Simulation summary

α-Cr by DFT (PBEsol) => a-axis length 2.816 Å, mass per unit volume 7.734 g/cm³, average nearest-neighbor distance 2.439 Å, minimum distance from Cr to its nearest neighbors 2.439 Å, maximum first-shell bond length around chromium 2.439 Å [observed: a = 2.88 Å, density 7.19 g/cm³ (wrought metal)]
F₆Li₂Sn (P3̄1m), uniaxial [112̄0] strain of -0.5% by DFT (PBE) => a-axis length 5.043 Å, c lattice constant 4.637 Å, mass per unit volume 4.021 g/cm³, average nearest-neighbor distance 2.017 Å, minimum distance from Li to its nearest neighbors 2.047 Å, maximum first-shell bond length around lithium 2.059 Å [observed: unstrained F6Li2Sn (α, Li2ZrF6 type, P-31m): a = 4.95, c = 4.56 Å (low-temperature phase)]
rhombohedral Al₄C₃, biaxial ε_∥ = +0.8%, (0001) plane by PET-OMat-S (machine-learned potential) => strain energy 1.859 meV atom⁻¹, mean in-plane stress σ_∥ (positive = tensile) 3.163 GPa
CuLaOSe (P4/nmm) by DFT (PBEsol) (remark: without LO-TO splitting) => ω_max(Γ) 437 cm^-1
ordered W₀.₂₅Mo₀.₇₅Te₂ (Pmm2) by optB88-vdW (remark: doubtful) => conduction-band effective mass 0.50 m_e
Ba₄BiSb (Cmmm) by DFT (PBE) => volume 45.5 Å^3/atom
Al₂As₅GaIn₂ (Cm) by PET-OMAD-S (machine-learned potential) => ΔE_f -0.30 eV atom⁻¹
antifluorite Li₂S (Fm3̄m), biaxial ε_∥ = -2%, (001) plane by AM05 => computed direct band gap 4.374 eV
S (R3̄m) by HSE06+D3(BJ) => computed band gap 0.00 eV [observed: S (Fddd): band gap 2.6 eV (300 K)]
fluorite-type CoSi2 (Fm-3m), -1.6% biaxial strain in the (110) plane by PET-MAD-S 1.6 (machine-learned potential) => lowest optical phonon frequency at Γ (imaginary shown as negative) 307.5 cm^-1
CuAu-I Ga₀.₅Al₀.₅As by revPBE => computed direct band gap 0.898 eV
CNTi₂ (P3̄m1) by DFT-LDA => average DOS within approximately ±0.2 eV of the Fermi level 0.429 states/eV per atom, average v_F 3.737 10⁵ m/s
BiISe (Pnma) by DFT-LDA => volume 30.6 Å^3/atom [observed: volume 32.34 Å³/atom (293 K, diffraction)]
C₂MgSc₂ (P6̄m2), ε_biax = +1% in the (0001) plane, all other strains zero by DFT (PBE) => average nearest-neighbor distance 2.211 Å, minimum distance from Sc to its nearest neighbors 2.168 Å, maximum first-shell bond length around scandium 2.501 Å
ordered W₀.₅Mo₀.₅Se₂ (P6̄m2), biaxial ε_∥ = +1%, (0001) plane by HSE06@PBE => computed band gap 1.30 eV [observed: W0.5Mo0.5Se2 (monolayer, P63/mmc): optical gap 1.65 eV (monolayer, 12 K, photoluminescence)]
ordered Hf₀.₇₅Zr₀.₂₅O₂ (P4̄2m), uniaxial [001] strain of -2% by GLLB-SC (remark: doubtful) => harmonic mean of the directional hole effective masses 1.594 m_e
3C-SiC (F-43m), +3.6% uniaxial strain along [110], other dimensions held by non-SCC DFTB (tight binding) => strain energy 16.56 meV atom⁻¹, uniaxial stress (tension positive) 12.47 GPa
As₄CdGeP₂ (P6̄m2) by DFT (PBEsol) => average DOS within approximately ±0.2 eV of the Fermi level 0.338 states/eV per atom
ordered Hg₀.₂₅Zn₀.₇₅S (P3m1), biaxial ε_∥ = -1.5%, (0001) plane by PET-OMat-S (machine-learned potential) => strain energy 3.632 meV atom⁻¹, mean in-plane stress σ_∥ (positive = tensile) -1.841 GPa
OsAgS3 (R3c) by DFT (PBE) => ΔE_f 0.06 eV atom⁻¹
HgNi₂Si (P4/mmm), under 4 GPa pressure by PET-OMat-S (machine-learned potential) => lowest optical phonon frequency at Γ (imaginary shown as negative) 67.95 cm^-1
S₂Se₂TaTi (P3m1) by DFT-LDA => average DOS within approximately ±0.4 eV of the Fermi level 0.554 states/eV per atom
ordered Rb₀.₆Na₀.₄Br (I4/mmm), under 8 GPa pressure by r²SCAN0 => computed direct band gap 6.810 eV
YInN2 (P-3m1) by HSE06@PBE => computed band gap 1.91 eV
Ba₃Fe₂Mn₃O₁₂ (P6̄2m) by PBE+U => maximum local spin moment 3.990 μB
O₅RuW (P4/nmm) by vdW-DF-C09 => average DOS within approximately ±0.4 eV of the Fermi level 0.350 states/eV per atom, spin polarization ratio near the Fermi energy -3.80 %, maximum local spin moment 0.058 μB
CoNiAl2 (Cmmm), -0.5% biaxial strain in the (001) plane by DFT (PBEsol) => a-axis length 5.674 Å, length of lattice vector b 11.42 Å, c lattice constant 2.830 Å, mass per unit volume 6.215 g/cm³, average nearest-neighbor distance 2.455 Å, minimum distance from Al to its nearest neighbors 2.450 Å
O₃PbSn₂ (P4/nmm), uniaxial [001] strain of -0.75% by PBE0@PBE => computed direct band gap 2.709 eV
MnNiO₈P₂ (P2₁/m) by PBE+U => volume 11.2 Å^3/atom
half-Heusler ZrNiSn (F-43m), +2% biaxial strain in the (001) plane, other dimensions held by DFT (PBEsol) (remark: without LO-TO splitting) => ω_max(Γ) 216 cm^-1
tetrataenite (FeNi) by DFT (PBE) => volume 11.3 Å^3/atom [observed: volume 11.49 Å³/atom (diffraction)]
La₂LuO₆Y (P3m1), biaxial ε_∥ = -0.75%, (0001) plane by DFT (PBE) => volume 15.1 Å^3/atom